Computed values

Task: estimate the r2SCAN+SOC result for ZrPd2Au in I4/mmm (10 GPa).
Answer: electronic DOS in a window of about ±0.2 eV centered on the Fermi energy 0.305 states/eV per atom and ⟨vF⟩ 6.132 10⁵ m/s

Task: estimate the r2SCAN meta-GGA result for RbCsAg3AuSb2 in Cm.
Answer: ΔHf -0.2 eV/atom

Q: What does HSE12 give for Ca2MnTeO6 in Fm-3m (remark: not the ground state)?
A: The average volume per atom is 12 A^3/atom.

Task: estimate the r2SCAN meta-GGA result for LaBiO4 in C2/c.
Answer: electron band mass 0.42 m₀

Task: estimate the DFT (PBEsol) result for CaAs2 in Cmcm (remark: doubtful).
Answer: electronic DOS in a window of about ±0.2 eV centered on the Fermi energy 0.214 states/eV per atom

Q: What does HSE06+D3(BJ) give for Al4SeS3 in Cm?
A: The average volume per atom is 22 A^3/atom.

Task: estimate the DFT (PBEsol) result for TaPt2Ni in I-4m2.
Answer: direction-averaged ρλ 15.27 10⁻¹⁶ Ω m², (ρλ)_ab 16.46 10⁻¹⁶ Ω m², ρ0 × λ (∥ c) 13.34 10⁻¹⁶ Ω m², polycrystalline Poisson's ratio ν (Hill average) 0.324, vL (polycrystal) 4.819 km/s and shear sound speed (polycrystalline) 2.457 km/s

Task: estimate the DFT (PBEsol) result for MoN2 in P-6m2.
Answer: average volume per atom 9 A^3/atom

Task: estimate the r2SCAN+D3(BJ)-ATM result for KNaS in P4/nmm.
Answer: low-frequency dielectric constant 8

Q: What does HSE06+BSE give for Cs2TeO3 in P321?
A: The lowest direct exciton binding energy is 1.690 eV, the excitation energy of the lowest-lying bright excitonic state is 3.467 eV and the refractive index n at 589 nm with electron-hole interaction is 1.856.

Task: estimate the PET-OMat-S (machine-learned potential) result for Al3P2As in Imm2.
Answer: bulk modulus B0 77 GPa

Q: What does DFT (PBEsol) give for SrPbTi2O6 in Pmm2 (remark: doubtful: two programs disagree under PBEsol)?
A: The bulk modulus B0 is 123 GPa.

Q: What does HSEsol give for Tl3TeBr in C2/m (biaxially strained by -3% in the (100) plane)?
A: The theoretical band gap is 0.8 eV.

Task: estimate the PET-MAD-S 1.6 (machine-learned potential) result for Zr2InB2 in Cmmm (remark: doubtful: it relaxed to a cell whose proportions differ from the given one's by over 8%; without LO-TO splitting).
Answer: highest optical phonon frequency at Γ 996 cm^-1

Task: estimate the r2SCAN meta-GGA result for MoTiSi3C5 in P3m1.
Answer: density 4.194 g/cm³, avg. NN distance rNN 1.920 Å, lattice constant a 3.134 Å, cell length c 13.41 Å and mean Mo-site bond distance (CN = 4) 2.042 Å

Task: estimate the MACE-MPA-0 (machine-learned potential) result for Mg4SnSiO8 in I-4.
Answer: ΔHf -2.6 eV/atom

Task: estimate the r2SCAN+D3(BJ) result for PtTe2 in P-3m1.
Answer: electronic DOS in a window of about ±0.4 eV centered on the Fermi energy 0.370 states/eV per atom and frequency of the highest optical mode at Γ in the computed cell 174.3 cm^-1

Task: estimate the TASK result for BaCaIn2Al2Te8 in P422.
Answer: theoretical band gap 1.5 eV

Q: What does optB86b-vdW give for NaLiCdO2 in P3m1?
A: The average volume per atom is 13 A^3/atom.

Task: estimate the r2SCAN meta-GGA result for Au7Cu in Fm-3m.
Answer: average volume per atom 17 A^3/atom

Q: What does r2SCAN meta-GGA give for In2AlGa3P6 in P1?
A: The hole conductivity effective mass (directional harmonic mean) is 0.240 m₀, the frequency of the highest optical mode at Γ in the computed cell is 435.8 cm^-1 and the ΔH_mix relative to InAl2P3 (Cc) and InGa2P3 (Cc) is 1.263 meV/atom.

Task: estimate the HSE06 hybrid DFT result for Zr2TaNbO8F2 in P2 (+0.75% biaxial strain in the (001) plane).
Answer: minimum optical phonon frequency ω_min at the Γ point (imaginary modes negative) 101.1 cm^-1

Task: estimate the PET-OMat-S (machine-learned potential) result for TaNbCo6Al4 in I4/mmm.
Answer: average volume per atom 12 A^3/atom

Q: What does r2SCAN meta-GGA give for In5AlAs6 in P3m1 (uniaxial [1-100] strain of -2.25%)?
A: The minimum optical phonon frequency ω_min at the Γ point (imaginary modes negative) is 28.86 cm^-1.

Q: What does r2SCAN meta-GGA give for Ba2IrCu in R3m (at 0.5 GPa)?
A: The average volume per atom is 35 A^3/atom.

Task: estimate the PET-MAD-S 1.6 (machine-learned potential) result for CuPSe in Pnma.
Answer: GH 31.70 GPa, Hill Young's modulus EH 82.99 GPa, polycrystalline Poisson's ratio ν (Hill average) 0.309, vL (polycrystal) 4.809 km/s, shear sound speed (polycrystalline) 2.528 km/s and θD from elastic constants 313.4 K

Task: estimate the r2SCAN meta-GGA result for Sc9Hf2Zr in Immm (uniaxial [010] strain of -0.75%) (remark: without LO-TO splitting).
Answer: highest optical phonon frequency at Γ 210 cm^-1

Q: What does DFT-LDA give for B2S3 in Cmc2_1 (uniaxial [100] strain of +0.5%)?
A: The average volume per atom is 14 A^3/atom.
In the lab, unstrained B2S3 (P21/c) shows a volume of 20.04 Å³/atom (diffraction).

Task: estimate the TM result for Cd4Hg2STe5 in P3m1 (+1% biaxial strain in the (0001) plane).
Answer: average volume per atom 33 A^3/atom

Task: estimate the HSE06+D3(BJ) result for LaY2F3At6 in Cm.
Answer: theoretical band gap 2.8 eV

Q: What does r2SCAN meta-GGA give for Mg2ZnN2 in I4/mmm (16 GPa)?
A: The lattice constant a is 2.996 Å, the cell length c is 11.86 Å, the density is 4.428 g/cm³, the avg. NN distance rNN is 1.920 Å, the shortest Zn–X distance (X in the first shell) is 1.800 Å and the longest Zn–X distance (X = first-shell neighbor) is 1.800 Å.

Task: estimate the vdW-DF3-opt2 result for NaNCO in Cmcm.
Answer: average volume per atom 14 A^3/atom